| formula | symmetry | system | method | remark | result | observed |
|---|---|---|---|---|---|---|
| shandite Ni3S2Sn2 | - | -0.75% biaxial strain in the (0001) plane | DFT-r2SCAN | - | density of states within about 0.2 eV of the Fermi energy 0.443 states/eV per atom; E_strained − E_unstrained 0.789 meV/atom; average in-plane stress (σxx + σyy)/2 (tensile > 0) -1.035 GPa | - |
| Hf2Ge (hafnium germanide) | I4/mcm, tetragonal | +1.2% biaxial strain in the (001) plane | DFT-PBEsol | doubtful: the k-mesh, or the interpolation on it, may be too coarse | density of states within about 0.2 eV of the Fermi energy 0.364 states/eV per atom | - |
| 4H-silver | P63/mmc, hexagonal | -4.5% biaxial strain in the (0001) plane | DFT-r2SCAN | - | density of states within about 0.2 eV of the Fermi energy 0.252 states/eV per atom; average Fermi velocity 14.85 10⁵ m/s; orientationally averaged unscreened plasma frequency 9.480 eV; ħω_p,ab 9.580 eV; c-axis Drude plasma frequency 9.277 eV; mean ρ0 × λ over crystal directions 8.266 10⁻¹⁶ Ω m² | unstrained Ag (Fm-3m): plasma energy = 9.01 eV; unstrained Ag (phase not stated): plasma energy = 9.01 eV (Drude fit to measurements, epsilon infinity taken as 1) |
| β-hafnium | - | - | DFT-PBEsol | - | density of states within about 0.2 eV of the Fermi energy 1.753 states/eV per atom; average Fermi velocity 4.106 10⁵ m/s; orientationally averaged unscreened plasma frequency 6.701 eV; mean ρ0 × λ over crystal directions 5.293 10⁻¹⁶ Ω m²; energy relative to hcp 164.7 meV/atom | - |
| intermetallic Ti2RuMo | P4/mmm, tetragonal | - | TPSS | - | density of states within about 0.2 eV of the Fermi energy 0.742 states/eV per atom; average Fermi velocity 5.204 10⁵ m/s | - |
| CsCl-type CuY | - | - | DFT-PBE | - | density of states within about 0.2 eV of the Fermi energy 0.587 states/eV per atom; average Fermi velocity 5.808 10⁵ m/s; modulus of rigidity (Hill average) 35.21 GPa; VRH Young's modulus 90.41 GPa; C11 114.2 GPa; C12 47.46 GPa | C11 = 113.4 GPa (300 K, experiment quoted from Morris et al. 2004), C12 = 48.4 GPa (300 K, experiment quoted from Morris et al. 2004) |
| vanadium diantimonide | I4/mcm, tetragonal | on the lattice of TiSb2 | DFT (LDA) | - | density of states within about 0.2 eV of the Fermi energy 0.956 states/eV per atom; highest spin moment of any atom 0.000 μ_B | - |
| hexagonal close-packed zirconium | - | at 6 GPa | DFT-r2SCAN | - | density of states within about 0.2 eV of the Fermi energy 0.836 states/eV per atom; average Fermi velocity 3.818 10⁵ m/s; orientationally averaged unscreened plasma frequency 4.261 eV; ħω_p,ab 4.091 eV; c-axis Drude plasma frequency 4.582 eV; mean ρ0 × λ over crystal directions 13.70 10⁻¹⁶ Ω m² | - |
| fcc platinum | - | - | DFT-PBE | - | density of states within about 0.2 eV of the Fermi energy 1.893 states/eV per atom; average Fermi velocity 4.093 10⁵ m/s; orientationally averaged unscreened plasma frequency 8.513 eV; mean ρ0 × λ over crystal directions 3.584 10⁻¹⁶ Ω m² | plasma energy = 5.15 eV (fcc, optical) |
| L12 In3Sc | - | - | vdW-DF-C09 | - | density of states within about 0.2 eV of the Fermi energy 0.484 states/eV per atom; average Fermi velocity 6.063 10⁵ m/s | - |
| intermetallic Mo3Ni | Pm-3m, cubic | - | DFT-PBE | - | density of states within about 0.2 eV of the Fermi energy 0.850 states/eV per atom; average Fermi velocity 5.210 10⁵ m/s; modulus of rigidity (Hill average) 78.46 GPa; VRH Young's modulus 212.4 GPa; C11 288.6 GPa; C12 218.9 GPa | - |
| L12 Pt3Sc | Pm-3m, cubic | - | DFT-PBEsol | - | density of states within about 0.2 eV of the Fermi energy 0.672 states/eV per atom; average Fermi velocity 3.925 10⁵ m/s; orientationally averaged unscreened plasma frequency 4.859 eV; mean ρ0 × λ over crystal directions 10.30 10⁻¹⁶ Ω m² | - |
| intermetallic RuAgCu2 | P3m1, trigonal | - | DFT-PBE | - | density of states within about 0.2 eV of the Fermi energy 0.844 states/eV per atom; average Fermi velocity 4.130 10⁵ m/s | - |
| MgSnO2 (magnesium tin oxide) | P-4m2, tetragonal | - | DFT-PBEsol | doubtful | density of states within about 0.2 eV of the Fermi energy 0.070 states/eV per atom | - |
| α-tantalum hemicarbide | P-3m1, trigonal | - | DFT-r2SCAN | - | density of states within about 0.2 eV of the Fermi energy 0.220 states/eV per atom; average Fermi velocity 4.999 10⁵ m/s; orientationally averaged unscreened plasma frequency 3.809 eV; ħω_p,ab 3.665 eV; c-axis Drude plasma frequency 4.083 eV; mean ρ0 × λ over crystal directions 22.42 10⁻¹⁶ Ω m² | - |
| ZrAg | P4/nmm | on the lattice of TiAg | DFT (LDA) | - | density of states within about 0.2 eV of the Fermi energy 0.550 states/eV per atom; average Fermi velocity 4.361 10⁵ m/s | - |
| MoRu3 | P-6m2 | - | DFT-r2SCAN | - | density of states within about 0.2 eV of the Fermi energy 0.925 states/eV per atom; average Fermi velocity 4.927 10⁵ m/s; orientationally averaged unscreened plasma frequency 7.102 eV; ħω_p,ab 7.388 eV; c-axis Drude plasma frequency 6.491 eV; mean ρ0 × λ over crystal directions 5.613 10⁻¹⁶ Ω m² | - |
| rock-salt zirconium carbide | - | - | AM05 | - | density of states within about 0.2 eV of the Fermi energy 0.154 states/eV per atom; average Fermi velocity 5.583 10⁵ m/s; orientationally averaged unscreened plasma frequency 3.183 eV; mean ρ0 × λ over crystal directions 31.30 10⁻¹⁶ Ω m² | - |
| WC-type hafnium monosulfide | - | - | DFT-PBE | - | density of states within about 0.2 eV of the Fermi energy 0.071 states/eV per atom | - |
| AuCu3-type YIn3 | Pm-3m | at 2 GPa | DFT-PBEsol | - | density of states within about 0.2 eV of the Fermi energy 0.442 states/eV per atom; orientationally averaged unscreened plasma frequency 6.480 eV; mean ρ0 × λ over crystal directions 10.79 10⁻¹⁶ Ω m² | - |
| rock-salt hafnium nitride | - | - | DFT-PBEsol | - | density of states within about 0.2 eV of the Fermi energy 0.300 states/eV per atom; average Fermi velocity 11.01 10⁵ m/s; modulus of rigidity (Hill average) 171.2 GPa; VRH Young's modulus 429.6 GPa; C11 650.3 GPa; C12 112.6 GPa | shear modulus = 141 GPa (isotropic average), Young's modulus = 411 GPa (rock salt), C11 = 679 GPa (rock salt), C12 = 119 GPa (295 K, neutron scattering) |
| Ca3NSi | Pm-3m, cubic | - | DFT-r2SCAN | - | density of states within about 0.2 eV of the Fermi energy 0.729 states/eV per atom | - |
| NbWMo2 | Fm-3m | - | DFT (LDA) | - | density of states within about 0.2 eV of the Fermi energy 0.495 states/eV per atom; average Fermi velocity 6.933 10⁵ m/s | - |
| WVC2 (tungsten vanadium carbide) | P-6m2, hexagonal | - | WC | - | density of states within about 0.2 eV of the Fermi energy 0.663 states/eV per atom; average Fermi velocity 2.699 10⁵ m/s | - |